Simulation summary

Q: What does GGA-PBE give for Mg3CdZn4Se8 (space group P3m1)?
A: The average volume per atom is 25.6 A^3/atom.

Task: estimate the PW91 result for NaLiNb2O6 (space group R3).
Answer: average volume per atom 12.4 A^3/atom

Task: estimate the MACE-MPA-0 (machine-learned potential) result for HfGeO4 (space group Pmn21).
Answer: average volume per atom 18.3 A^3/atom
In experiments on HfGeO4 (I41/a), the volume is 10.34 Å³/atom (diffraction).

Task: estimate the PET-OMat-S+D3(BJ) (machine-learned potential) result for Sc6Ga2AlInN10 (space group Amm2).
Answer: average volume per atom 10.9 A^3/atom

Task: estimate the PET-OMAD-S (machine-learned potential) result for GaAl3N4 (space group Cm).
Answer: average volume per atom 10.7 A^3/atom

Task: estimate the GGA-PBE result for AlNi (space group R-3m).
Answer: average volume per atom 12.6 A^3/atom
In the lab, AlNi (Pm-3m) shows a volume of 11.96 Å³/atom (diffraction).

Q: What does rev-vdW-DF2 give for SnPt2S2Se4 (space group C2)?
A: The average volume per atom is 23.0 A^3/atom.

Q: What does GGA-PBEsol give for TiTaSi4 (space group F222)?
A: The average volume per atom is 14.0 A^3/atom.

Task: estimate the rSCAN result for bcc molybdenum.
Answer: average volume per atom 15.6 A^3/atom
In the lab, it shows a volume of 15.58 Å³/atom (diffraction).

Task: estimate the GGA-PBEsol result for Cd2Zn2SnGeO8 (space group Pmm2).
Answer: average volume per atom 12.3 A^3/atom

Q: What does GGA-PBE give for AlB3N4 (space group Amm2)?
A: The average volume per atom is 7.1 A^3/atom.

Task: estimate the MACE-MPA-0 (machine-learned potential) result for hafnium titanate (space group I41md).
Answer: average volume per atom 11.7 A^3/atom

Q: What does RPBE give for rutile-type rhodium(IV) oxide?
A: The average volume per atom is 10.9 A^3/atom.

Q: What does GGA-PBEsol give for PtNiGeSi (space group Pmc21)?
A: The average volume per atom is 14.0 A^3/atom.

Task: estimate the GGA-PBEsol result for LiMg7 (space group P-6m2).
Answer: average volume per atom 22.1 A^3/atom

Task: estimate the GGA-PBEsol result for magnesium metavanadate (space group C2/m).
Answer: average volume per atom 13.2 A^3/atom
As measured, it has a volume of 11.28 Å³/atom (diffraction).

Q: What does PET-MAD-S 1.6 (machine-learned potential) give for zirconium(III) nitride (space group P63/mmc)?
A: The average volume per atom is 12.0 A^3/atom.
When ZrN (Fm-3m) is measured, the volume is 11.99 Å³/atom (diffraction).

Q: What does PET-OMat-S (machine-learned potential) give for AuGaTe2 (space group P3m1)?
A: The average volume per atom is 31.9 A^3/atom.

Q: What does GGA-PBE give for GaBAs2 (space group R3m)?
A: The average volume per atom is 18.8 A^3/atom.

Q: What does MACE-MPA-0 (machine-learned potential) give for MgCr2Se4 (space group Fd-3m)?
A: The average volume per atom is 22.4 A^3/atom.

Task: estimate the GGA-PBEsol result for B2NP (space group R3m).
Answer: average volume per atom 8.7 A^3/atom

Q: What does RPBE give for face-centered cubic titanium?
A: The average volume per atom is 17.8 A^3/atom.
Experimentally, Ti (P63/mmc) has a volume of 17.64 Å³/atom (diffraction).

Q: What does MACE-MPA-0 (machine-learned potential) give for AlBN2 (space group P-4m2)?
A: The average volume per atom is 8.1 A^3/atom.

Task: estimate the GGA-PBE result for In3GaAl4P6As2 (space group Cm).
Answer: average volume per atom 23.5 A^3/atom